With HSE06's gap, shifted by Allen-Heine-Cardona theory (PBEsol) and a learned potential's expansion (of a structure that only it relaxed), we obtain for cubic BaF2 a calculated band gap at 300 K of 7.69 eV. Experimentally, it has a band gap of 10.5 eV.